DFT results

At the r²SCAN level, La6SnPbO4 in Cmmm, no. 65 shows a density of states within about 0.4 eV of the Fermi energy of 0.408 states/eV per atom and an ω_max(Γ) of the simulation cell of 370.4 1/cm.

According to PBEsol, Cd2SnGeP4 in I-4 (remark: doubtful) has a relative permittivity ε_r (electronic contribution, averaged over directions) of 13.00, a Tr(κ_L)/3 at 300 K of 13.79 W m⁻¹ K⁻¹, a 300 K lattice thermal conductivity (LTC) transverse to the c axis of 14.03 W m⁻¹ K⁻¹, a lattice thermal conductivity in the c direction at 300 K of 13.31 W m⁻¹ K⁻¹, a direction-averaged lattice contribution to the thermal conductivity at 300 K with every element isotopically pure of 14.53 W m⁻¹ K⁻¹ and a long-wavelength index of refraction (isotropic average) of 3.606.

At the PBEsol level, TiZn in P4/mmm, no. 123 shows a basal-plane ρλ of 6.371 10⁻¹⁶ Ω m² and a ρ_0 × λ (∥ c) of 14.27 10⁻¹⁶ Ω m².

At the HSE06 level, LiLa2AuO2Te2 in P-4m2, no. 115 (+1.5% biaxial strain parallel to (001), zero out-of-plane strain) shows a calculated minimum direct band gap of 2.139 eV, an E_strained − E_unstrained of 4.683 meV per atom and a ⟨σ_∥⟩ (tension positive) of 2.408 GPa.

According to rev-vdW-DF2, SnGe3Si8 in P3m1, no. 156 (remark: doubtful: the gap is so narrow that the bands may be crossed or inverted) has a calculated band gap of 0.07 eV.

According to PET-OMat-S (machine-learned potential), TaNb3Cr8 in P-4m2 has a heat of formation of -0.07 eV/atom.

At the Stillinger-Weber (force field) level, ordered Hg0.125Zn0.875S in P3m1, no. 156 shows a G_H of 21.65 GPa, a Young's modulus E in the Hill approximation of 59.30 GPa, a c11 of 100.7 GPa, a c12 of 58.07 GPa, a c13 of 62.80 GPa and a c33 of 118.6 GPa.

According to HSE06, BaSr2ZrSn2O9 in P3m1, no. 156 has an average volume per atom of 13.8 Å³ per atom.

At the r²SCAN level, MgZn2In2O6 in R3m, no. 160 shows a length of lattice vector a of 3.416 Å, a c-axis lattice parameter of 41.55 Å, a ρ_calc of 5.705 g/cc, an average nearest-neighbor distance of 1.999 Å, a shortest O–neighbor distance in the first coordination shell of 1.928 Å and a distance from O to its farthest first-shell neighbor of 2.215 Å.

According to PBEsol, Sr2IrRuFe2Ge4 in C222, no. 21 has an average volume per atom of 18.0 Å³ per atom.

According to SevenNet-l3i5 (machine-learned potential), Cd2OS in P3m1, no. 156 has an average volume per atom of 21.3 Å³ per atom.

According to r²SCAN, Co4PtAl5 in P4/mmm, no. 123 (+1.12% shear deformation between [110] and [001]) (remark: without LO-TO splitting) has a maximum zone-center phonon frequency (no LO-TO splitting) of 423 1/cm.

At the LDA level, Ge3Bi2S6 in R3m shows a density of states within about 0.4 eV of the Fermi energy of 0.206 states/eV per atom.

According to r²SCAN, CaLa2Ir in R3m has a density of states within about 0.2 eV of the Fermi energy of 0.981 states/eV per atom and a mean Fermi velocity ⟨v_F⟩ of 3.188 10⁵ m/s.

According to PBEsol+DMFT, HfTiO in P3m1 (on the lattice of HfZrO) has a largest screened d-shell local moment in the paramagnetic phase of 0.097 μ_B, a maximum equal-time d-shell moment of 1.558 μ_B and an effective mass enhancement of 1.175.

According to r²SCAN, gamma-triphosphorus pentanitride (4 GPa) has a length of lattice vector a of 2.602 Å, a b of 12.77 Å, a c-axis lattice parameter of 4.350 Å, a ρ_calc of 3.745 g/cc, an average nearest-neighbor distance of 1.653 Å and a shortest N–neighbor distance in the first coordination shell of 1.568 Å. In the lab, P3N5 (Imm2) shows a = 2.613, b = 12.872, c = 4.4 Å (diffraction, on the paper's own axes). In the lab, P3N5 (γ, Imm2) at ambient pressure shows a density of 3.65 g/cm³.

At the rev-vdW-DF2 level, Nb2TiAlC2 in P63mc, no. 186 shows an average volume per atom of 13.2 Å³ per atom.

At the HSE06 level, MoRh2Al3 in P4/mmm shows a lowest zone-center optical phonon frequency (negative if imaginary) of 115.9 1/cm.

According to optPBE-vdW, LaCuSe2 in R-3m has a lowest zone-center optical phonon frequency (negative if imaginary) of 54.15 1/cm.

According to PET-OMAD-S (machine-learned potential), HfZrMoN2 in R3m, no. 160 (remark: without LO-TO splitting) has a maximum zone-center phonon frequency (no LO-TO splitting) of 562 1/cm.

At the PBEsol+SOC level, CoPt7Ge2 in Cm shows a calculated band gap of 0.00 eV.

According to r²SCAN, BaSiF6 (barium silicofluoride) in Fm-3m, no. 225 has a calculated band gap of 7.73 eV.

At the PBEsol level, AlB4P4Sb in I-4, no. 82 shows an average volume per atom of 14.2 Å³ per atom.

According to LDA, NaAsSe2 in R-3m, no. 166 (remark: doubtful) has a directionally averaged hole effective mass (harmonic mean) of 0.543 m_0.

At the RPA@r2SCAN level, MgK2ZnH2F4 in I4/mmm, no. 139 shows a heat of formation of -2.23 eV/atom.

At the PBEsol level, SrHfNb2O8 in P-3m1 (on the lattice of SrHfV2O8) shows a calculated minimum direct band gap of 4.293 eV.

At the HSE06 level, BaFeO3 in Pm-3m (-2.25% biaxial strain in the (001) plane, other dimensions held) (remark: without LO-TO splitting) shows a maximum zone-center phonon frequency (no LO-TO splitting) of 492 1/cm.

At the HSE06 level, LaPtBi (lanthanum platinum bismuthide) in F-43m, no. 216 (using the ScPtBi cell parameters) shows a calculated minimum direct band gap of 1.152 eV.

According to PBEsol, LiYSe2 in R3m, no. 160 has a heat of formation of -1.66 eV/atom.

According to r²SCAN, rock-salt magnesium selenide has a Tr(κ_L)/3 at 300 K of 12.13 W m⁻¹ K⁻¹ and a direction-averaged lattice contribution to the thermal conductivity at 300 K with every element isotopically pure of 12.53 W m⁻¹ K⁻¹.

According to optB88-vdW, BeHg3S4 in P-43m (remark: doubtful: the gap is so narrow that the bands may be inverted) has a conduction-band effective mass of 0.07 m_0.

According to r²SCAN, B5N4P in Imm2, no. 44 has a lowest zone-center optical phonon frequency (negative if imaginary) of 317.9 1/cm.